DFT results

wurtzite-structure ZnO with 4.17% cation-site occupancy by lanthanum and 2.08% charge-compensating metal-site vacancies, cell and ions relaxed to zero stress, single Zn45La2O48 SQS cell; r2SCAN meta-GGA (remark: not checked against measurements); lattice constant a: 3.248 Å; lattice constant c: 5.254 Å
Hf0.5Zr0.5O2 (polar orthorhombic Pca2₁) doped with Be on 3.12% of the cation sublattice and charge-balanced by vacancies on 1.56% of O sites, (001)-oriented film at -2% biaxial strain, single Zr16Hf15BeO63 special quasirandom structure; GGA-PBEsol (remark: not checked against measurements); lattice constant a: 5.132 Å; lattice constant b: 4.932 Å; lattice constant c: 5.141 Å
wurtzite AlN doped with 41.7% Sc on the cation sites, (0001)-oriented film at +1% biaxial strain, single Al28Sc20N48 special quasirandom structure; GGA-PBEsol (remark: not checked against measurements); lattice constant a: 3.351 Å; lattice constant c: 4.825 Å
γ-TiCu (space group P4/nmm); r2SCAN meta-GGA; lattice constant a: 3.099 Å; lattice constant c: 5.872 Å; vs experimental value: a = 3.13, c = 5.91 Å (γ, tetragonal, X-ray powder diffraction)
RP-type layered perovskite Sr3Ti2O7, (001) thin film, 0% in-plane biaxial strain, I4/mmm, ideal Ruddlesden-Popper setting with a ≤ b; DFT-LDA (remark: not checked against measurements); lattice constant a: 3.850 Å; lattice constant b: 3.850 Å; lattice constant c: 20.031 Å; volume per formula unit: 148.43 Å³; mean bond angle at the anions that join octahedra: 178.5 degrees
SrTiO3 (perovskite, 8 f.u. cell, 4 Ba in place of Sr), one quasi-random cell, (001) film clamped to the lattice of SrMoO3, space group Cc, pseudocubic axes a ≤ b; DFT-LDA (remark: not checked against measurements; for one orientation of the dopants); lattice constant a: 3.919 Å; lattice constant b: 3.919 Å; lattice constant c: 3.885 Å; volume per formula unit: 59.67 Å³; mean bond angle at the anions that join octahedra: 175.1 degrees
wurtzite GaN with 16.7% Ca and 16.7% Si on the cation sublattice, (0001)-oriented film at -2% biaxial strain, single Ga32Ca8Si8N48 special quasirandom structure; r2SCAN meta-GGA (remark: not checked against measurements); lattice constant a: 3.176 Å; lattice constant c: 5.288 Å
planar-constrained hexagonal h-GaN with 4.17% of the cations replaced by B, lattice-matched in plane to wurtzite (0001), biaxially strained by -2%, one SQS supercell (Ga46B2N48); DFT-LDA (remark: not checked against measurements); lattice constant a: 3.064 Å; lattice constant c: 5.563 Å
RP-type layered perovskite Ca2TiO4, (001) thin film, +2% in-plane biaxial strain, P42/ncm, ideal Ruddlesden-Popper setting with a ≤ b; GGA-PBEsol (remark: not checked against measurements); lattice constant a: 3.890 Å; lattice constant b: 3.890 Å; lattice constant c: 11.449 Å; volume per formula unit: 86.62 Å³; mean bond angle at the anions that join octahedra: 169.3 degrees
wurtzite AlN with 25% Ca and 25% Ge on the cation sublattice, cell and ions relaxed to zero stress, single Al24Ca12Ge12N48 SQS cell; HSE06 hybrid DFT (remark: not checked against measurements); lattice constant a: 3.282 Å; lattice constant c: 5.185 Å
wurtzite AlN with 16.7% Li and 16.7% P on the cation sublattice, cell and ions relaxed to zero stress, single Al32Li8P8N48 SQS cell; r2SCAN+rVV10 (remark: not checked against measurements); lattice constant a: 3.092 Å; lattice constant c: 4.920 Å
the 180° domain wall on (11-20) in wurtzite Al0.500Sc0.250Y0.250N, the armchair inversion boundary, one random arrangement of 240 sites; r2SCAN+rVV10; lattice constant a (of a single domain): 3.421 Å; lattice constant c (of a single domain): 5.069 Å
Bi2O4Pd (space group I4cm, #108); r2SCAN meta-GGA; lattice constant a: 9.080 Å; lattice constant c: 5.609 Å; vs experimental value: a = 8.623, c = 5.909 Å (diffraction)
rock salt-type Al0.75Sc0.25N:La (8.33% of cations), cell and ions relaxed to zero stress, single Al32Sc12La4N48 SQS cell; r2SCAN+rVV10 (remark: not checked against measurements); lattice constant a: 4.348 Å
wurtzite-structure Zn0.67Mg0.33O with 12.5% cation-site occupancy by yttrium and 6.25% charge-compensating metal-site vacancies, cell and ions relaxed to zero stress, single Zn23Mg16Y6O48 SQS cell; HSE06 hybrid DFT (remark: not checked against measurements); lattice constant a: 3.356 Å; lattice constant c: 5.023 Å
zinc blende Al0.83Sc0.17N with Gd on 4.17% of the cation sites, stress-free, one quasi-random Al38Sc8Gd2N48 cell; r2SCAN+rVV10 (remark: not checked against measurements); lattice constant a: 4.487 Å
NiTe (space group R-3m); r2SCAN meta-GGA (remark: without dispersion, so weakly bound layers or chains may lie too far apart); lattice constant a (hexagonal axes): 3.849 Å; lattice constant c (hexagonal axes): 20.293 Å
rock salt-type AlN:B (8.33% of cations), cell and ions relaxed to zero stress, single Al44B4N48 SQS cell; r2SCAN meta-GGA (remark: not checked against measurements); lattice constant a: 4.048 Å
ZrO2 (polar orthorhombic Pca2₁) doped with Er on 12.5% of the cation sublattice and charge-balanced by vacancies on 3.12% of O sites, cell and ions relaxed to zero stress, single Zr28Er4O62 SQS cell; GGA-PBEsol (remark: not checked against measurements; a more distorted form of the stress-free polar phase is lower); lattice constant a: 5.267 Å; lattice constant b: 5.086 Å; lattice constant c: 5.135 Å
magnesium and tantalum co-doped AlN, hexagonal BN-like polymorph with planarity enforced, 16.7% and 8.33% of cation sites respectively, lattice-matched in plane to wurtzite (0001), biaxially strained by -1%, one SQS supercell (Al36Mg8Ta4N48); GGA-PBEsol (remark: not checked against measurements); lattice constant a: 3.157 Å; lattice constant c: 4.477 Å
wurtzite-type AlN with Sc substituting 16.7% of the cations in c-axis-oriented columns, Al40Sc8N48 supercell, cell shape and volume relaxed to zero stress; r2SCAN+rVV10; lattice constant a: 3.181 Å; lattice constant c: 4.990 Å
perovskite CaZrO3, (111) film at +2% biaxial strain, space group P21/c, pseudocubic axes a ≤ b ≤ c; r2SCAN+rVV10 (remark: not checked against measurements); lattice constant a: 4.013 Å; lattice constant b: 4.013 Å; lattice constant c: 4.049 Å; volume per formula unit: 65.12 Å³; mean bond angle at the anions that join octahedra: 145.5 degrees; largest deviation of a cell angle from 90°: 1.9 degrees
wurtzite Al0.67Sc0.33N with Si on 2.08% of the cation sites and C on 2.08% of the anion sites, stress-free, one quasi-random Al31Sc16SiCN47 cell; DFT-LDA (remark: not checked against measurements); lattice constant a: 3.248 Å; lattice constant c: 4.908 Å
wurtzite AlN with Mg on 16.7% of the cation sites and Zr on 16.7% of the cation sites, (0001) film at +1% biaxial strain, one quasi-random Al32Mg8Zr8N48 cell; r2SCAN meta-GGA (remark: not checked against measurements); lattice constant a: 3.279 Å; lattice constant c: 4.998 Å
layered hexagonal (held flat) GaN with Zn on 16.7% of the cation sites and Nb on 8.33% of the cation sites, stress-free, one quasi-random Ga36Zn8Nb4N48 cell; GGA-PBEsol (remark: not checked against measurements); lattice constant a: 3.346 Å; lattice constant c: 4.692 Å
perovskite-type CaTiO3 with 1 Mg on the Ti sublattice and 1 vacancy on the O sublattice per 8 formula units, most stable configuration found, fully relaxed, P1 symmetry, pseudocubic a ≤ b ≤ c; DFT-LDA (remark: not checked against measurements); lattice constant a: 3.765 Å; lattice constant b: 3.780 Å; lattice constant c: 3.780 Å; volume per formula unit: 53.78 Å³; mean bond angle at the anions that join octahedra: 152.9 degrees; largest deviation of a cell angle from 90°: 1.3 degrees
perovskite-type NdScO3, SG Pnma, σij = 0, pseudocubic a ≤ b ≤ c; DFT-LDA (remark: this method missed its lab check); lattice constant a: 3.946 Å; lattice constant b: 3.969 Å; lattice constant c: 3.969 Å; volume per formula unit: 62.10 Å³
wurtzite-type AlN with Y substituting 25% of the cations in c-axis-oriented columns, Al36Y12N48 supercell, cell shape and volume relaxed to zero stress; HSE06 hybrid DFT (remark: not checked against measurements); lattice constant a: 3.286 Å; lattice constant c: 5.101 Å
OZn; GGA-PBEsol; lattice constant a: 3.236 Å; lattice constant c: 5.225 Å; vs experimental value: a = 3.24, c = 5.18 Å (298 K)
rock salt-type Al0.75Sc0.25N:B (4.17% of cations), cell and ions relaxed to zero stress, single Al34Sc12B2N48 SQS cell; DFT-LDA (remark: not checked against measurements); lattice constant a: 4.141 Å
layered hexagonal (held flat) Al0.67Sc0.33N with Ga on 16.7% of the cation sites, clamped to the wurtzite phase's (0001) plane at +2% biaxial strain, one quasi-random Al24Sc16Ga8N48 cell; r2SCAN meta-GGA (remark: not checked against measurements); lattice constant a: 3.338 Å; lattice constant c: 4.490 Å
anatase polymorph of TiO2, (101) epilayer, biaxial strain 0%, SG I41/amd, parent anatase axes; GGA-PBEsol (remark: not checked against measurements); lattice constant a: 3.770 Å; lattice constant b: 3.770 Å; lattice constant c: 9.553 Å; volume per formula unit: 33.94 Å³